Task: estimate the G0W0 from r²SCAN result for MnVO4 in Imma (start: r²SCAN).
Answer: r2SCAN+G0W0 band gap 2.04 eV, smallest same-spin direct gap from G0W0 on top of r²SCAN 2.13 eV, CBM exchange splitting ΔE_ex (G₀W₀/r²SCAN) 0.00 eV and valence band edge spin splitting (G0W0 on r2SCAN) 0.00 eV

Task: estimate the G0W0 from r²SCAN result for Al2CoO4 spinel (start: r²SCAN).
Answer: r2SCAN+G0W0 band gap 5.03 eV, smallest same-spin direct gap from G0W0 on top of r²SCAN 5.19 eV, CBM exchange splitting ΔE_ex (G₀W₀/r²SCAN) 0.00 eV and valence band edge spin splitting (G0W0 on r2SCAN) 0.00 eV
Experiment gives Al2CoO4 (Fd-3m) a band gap of 3.9 eV (powder, nanostructure, diffuse reflectance).

Task: estimate the G0W0 from r²SCAN result for wolframite-type NiO4W (start: r²SCAN).
Answer: r2SCAN+G0W0 band gap 3.48 eV, smallest same-spin direct gap from G0W0 on top of r²SCAN 3.55 eV, CBM exchange splitting ΔE_ex (G₀W₀/r²SCAN) 0.00 eV and valence band edge spin splitting (G0W0 on r2SCAN) 0.00 eV
As measured, it has an optical gap of 3.0 eV (from a Tauc plot that assumes an indirect gap, at room temperature, by optical absorption, on a platelet of compacted powder).